Compound & Symmetry & Case & Method & Result & expt. \\
\hline
CsRbH$_2$ & R$\bar{3}$m, rhombohedral & gap: HSE06, wavelength: 589, thickness: 500 & r2SCAN+rVV10 with independent particles and HSE06's gap & difference in optical absorption threshold between polarizations 0.02 eV; optical absorption coefficient α at 589 nm 0.00 per μm; independent-particle electronic dielectric constant 2.77; Abbe value 15.3 & - \\
TaO(PO4) & P4/n & - & DFT-r2SCAN & ΔH$_f$ -2.8 eV/atom & - \\
Ba$_2$Mn$_2$CuAlAs$_4$ & P$\bar{4}$m2, tetragonal & - & DFT-r2SCAN & cell volume per atom 23 Å3/atom & - \\
CuCrF$_6$ & R$\bar{3}$, rhombohedral & - & r2SCAN+U & energy advantage of parallel spin alignment over the best alternative arrangement -136 meV per magnetic atom & - \\
DyPdHg & P-62m & - & DFT-PBE & cell volume per atom 22 Å3/atom & - \\
MgAu3 & I4/mmm & - & DFT-r2SCAN & bulk modulus B 127 GPa & - \\
Pt$_4$Si$_3$P$_2$S$_3$ & R3, rhombohedral & - & DD-r2SCANH with spin-orbit coupling & energy by which the lowest direct gap exceeds the band gap with the DD-r2SCANH functional 0.16 eV & - \\
TlTaO$_4$ & I4$_1$/a, tetragonal & - & DFT-HSE06 & total magnetic moment per atom 0.0 Bohr magnetons per atom & - \\
AcCuSn & I4$_1$md, tetragonal & - & DFT-r2SCAN & formation energy ΔE$_{cp}$ relative to the most competing phases 37 meV per atom; density of states at the Fermi level 0.72 per eV per atom & - \\
Cs$_2$PbCl$_6$ & Fm$\bar{3}$m, cubic & - & DFT-HSE06 & computed minimum direct band gap 2.44 eV & - \\
P$_4$O$_7$ & P2$_1$/c, monoclinic & - & r2SCAN+rVV10 & cell volume per atom 14 Å3/atom & volume = 15.12 Å³/atom (diffraction) \\
Cs2NaIrF6 & P-3m1 & - & r2SCAN+rVV10 & total magnetic moment per atom 0.0 Bohr magnetons per atom & - \\
Ba$_2$SnTe$_3$ & Imm2, orthorhombic & - & DFT-HSE06 & computed band gap 1.4 eV & - \\
LuHfTaO$_6$ & Cc, monoclinic & - & DFT-r2SCAN & ΔH$_f$ -3.6 eV/atom & - \\
TaOsZnAl & F-43m & - & r2SCANh & total magnetic moment per atom 0.0 Bohr magnetons per atom & - \\
Ba$_2$TaO$_3$N & Cmc2$_1$, orthorhombic & - & DFT-r2SCAN & computed band gap 1.6 eV & - \\